DFT results

rhombohedral Pt<sub>2</sub>AuSn<sub>4</sub> [R-3m, #166], In substituting for Sn (6-fold site), 1 in 16 by PBEsol => electronic density of states near the Fermi level (within about 0.4 eV) 0.338 states/eV per atom
cubic Cs<sub>2</sub>ThCl<sub>6</sub> [Fm-3m, #225] by r2SCAN => mean atomic volume 35.3 A^3/atom; vs experiment: Cs2ThCl6 (P-3m1): volume = 33.68 Å³/atom (diffraction)
tetragonal HfZrNb<sub>2</sub>Si<sub>2</sub> [I4mm, #107], (100) facet, 3.8 Å film by PET-OMAD-S (machine-learned potential) => surface formation energy 2.29 J m-2
tetragonal Pb<sub>3</sub>Sn<sub>2</sub>SeTe<sub>4</sub> [I4/mmm, #139], (110) facet, 9.5 Å film by HSE06 => computed minimum direct band gap 0.844 eV
tetragonal Ba<sub>2</sub>TiSe<sub>4</sub> [I4/mmm, #139], (100) facet, 7.4 Å film by PET-OMat-S (machine-learned potential) => surface formation energy 0.38 J m-2
Ba2HfSe4 [P21/m], Na substituting for Ba (site 2 of 2), 6.25% Na by r2SCAN => lattice parameter a 7.488 Å, b lattice parameter 7.241 Å, lattice constant c 9.173 Å, average distance from the impurity site to the 6 nearest atoms 3.340 Å, volume change per atom -0.536 %
rhombohedral Sr<sub>2</sub>AuAl [R3m, #160], (11-20) facet, 4.5 Å film by PET-MAD-S 1.6 (machine-learned potential) => surface formation energy 0.66 J m-2
TaW4Mo5 [P4/mmm], (110) surface, 8.9 Å film by PBEsol => surface formation energy 3.26 J m-2
monoclinic Rb<sub>2</sub>Ag<sub>2</sub>ZrSe<sub>2</sub>Te<sub>2</sub> [C2, #5], neutral Te-on-Ag antisite defect (site 2 of 2), 36-atom cell, from the pure elements by r2SCAN => formation energy E<sub>f</sub> 1.65 eV
tetragonal Fe<sub>2</sub>Co [I4/mmm, #139], (110) facet, 5.9 Å film by HSE12s (remark: doubtful: the cells may be in different spin or electronic states, so their differences needn't come from the stated change) => magnetization M 2.73 μ_B/atom
tetragonal Sr<sub>2</sub>Ir<sub>2</sub>InSi [P4mm, #99], neutral Sr-site vacancy (9-fold site), 24-atom cell by rMGGAC => electronic density of states near the Fermi level (within about 0.4 eV) 0.363 states/eV per atom
tetragonal ReSTe [I-4m2, #119], Co substituting for Re, 1 in 8 by r2SCAN => lattice parameter a 7.182 Å, lattice constant c 10.09 Å, average distance from the impurity site to the 3 nearest atoms 2.269 Å, volume change per atom -0.026 %
orthorhombic LuScO<sub>3</sub> [Pnma, #62], (001) facet, 10.6 Å film by PBEsol => electron affinity χ 2.33 eV
hexagonal Ca<sub>2</sub>Zn<sub>3</sub>Al [P6<sub>3</sub>/mmc, #194], Mg substituting for Zn, 1 in 18 by r2SCAN+SOC => electronic density of states near the Fermi level (within about 0.4 eV) 0.377 states/eV per atom
orthorhombic ScZr<sub>2</sub>P [Cmcm, #63], (010) facet, 10.4 Å film by LDA => workfunction 3.90 eV
orthorhombic CoNi<sub>2</sub>Te<sub>2</sub> [Ibam, #72], (010) facet, 10.4 Å film by r2SCAN => workfunction 4.39 eV
LaScTl2Se4 [P2/m, #10], cadmium atom occupying a scandium lattice site, 1 in every 4 substituted by r2SCAN => lattice parameter a 7.263 Å, b lattice parameter 4.238 Å, lattice constant c 7.982 Å, average distance from the impurity site to the 6 nearest atoms 2.938 Å, volume change per atom -0.168 %
triclinic Mg<sub>5</sub>Zn<sub>7</sub>Ge<sub>6</sub>O<sub>24</sub> [P1, #1] by PBEsol => m<sub>e</sub>* 0.33 m0
triclinic BaSr<sub>3</sub>La<sub>4</sub>N<sub>4</sub>Se<sub>4</sub> [P1, #1] by r2SCAN => theoretical density 4.944 g/cc, mean NN distance 2.604 Å, lattice parameter a 6.303 Å, b lattice parameter 6.522 Å, lattice constant c 10.85 Å, mean nearest-neighbour (NN) separation for barium 2.838 Å
tetragonal Ca<sub>2</sub>MgAu<sub>4</sub>Ga<sub>3</sub> [P-4m2, #115], neutral Au-site vacancy (site 3 of 3), 30-atom cell by r2SCAN => electronic density of states near the Fermi level (within about 0.4 eV) 0.424 states/eV per atom
rhombohedral Co<sub>3</sub>Sn<sub>2</sub> [R-3m, #166], neutral Sn-site vacancy (6-fold site), 30-atom cell by r2SCAN => electronic density of states near the Fermi level (within about 0.4 eV) 0.637 states/eV per atom, spin polarization around the Fermi energy -34.50 %, net μ<sub>spin</sub> per cell 26.99 μB, largest local magnetic moment (spin contribution) 1.621 μB
Ir3NiSi2 [P-4m2] by HSE06 => electronic density of states near the Fermi level (within about 0.4 eV) 0.407 states/eV per atom
hexagonal ZrFe<sub>6</sub>P<sub>4</sub> [P-6m2, #187], neutral Fe-on-P antisite defect (9-fold site), 33-atom cell by HISS => electronic density of states near the Fermi level (within about 0.4 eV) 0.202 states/eV per atom
tetragonal Nb<sub>14</sub>WZn [P4/mmm, #123], neutral W-on-Nb antisite defect (site 1 of 5), 32-atom cell by PBEsol => electronic density of states near the Fermi level (within about 0.4 eV) 1.035 states/eV per atom
rhombohedral Al<sub>5</sub>As<sub>3</sub>Sb<sub>2</sub> [R3m, #160] by r2SCAN => formation energy -0.44 eV atom⁻¹
rhombohedral Mg<sub>4</sub>PdAg<sub>2</sub> [R-3m, #166], Cd substituting for Ag, 1 in 8 by rev-vdW-DF2 (remark: doubtful: it includes the strain energy of another functional's geometry) => substitutional energy 0.20 eV
monoclinic CuSn<sub>2</sub>As<sub>3</sub> [Cc, #9], (010) facet, 12.4 Å film by MACE-MPA-0 (machine-learned potential) => surface formation energy 0.42 J m-2
Ta3V3SiGe2 [P-62m] by HSE06 => magnetization M 0.45 μ_B/atom
tetragonal MnCo<sub>2</sub>Ga<sub>3</sub> [P4/mmm, #123], (110) facet, 5.9 Å film by PBEsol+DMFT => maximum long-time d-shell magnetic moment in the paramagnetic phase 3.162 μB, maximum instantaneous local moment of a d shell 3.391 μB
cubic MgRuRhSi [F-43m, #216], (110) facet, 10.5 Å film by PBEsol => surface formation energy 1.98 J m-2
monoclinic La<sub>3</sub>Cu<sub>2</sub>Zn<sub>7</sub> [C2/m, #12], (100) facet, 13.2 Å film by r2SCAN+SOC => workfunction 3.13 eV
Ni3V2O8 [Cmce], Co substituting for V, 1 in 4 by r2SCAN => lattice parameter a 5.855 Å, b lattice parameter 11.33 Å, lattice constant c 8.197 Å, average distance from the impurity site to the 4 nearest atoms 1.829 Å, volume change per atom -0.726 %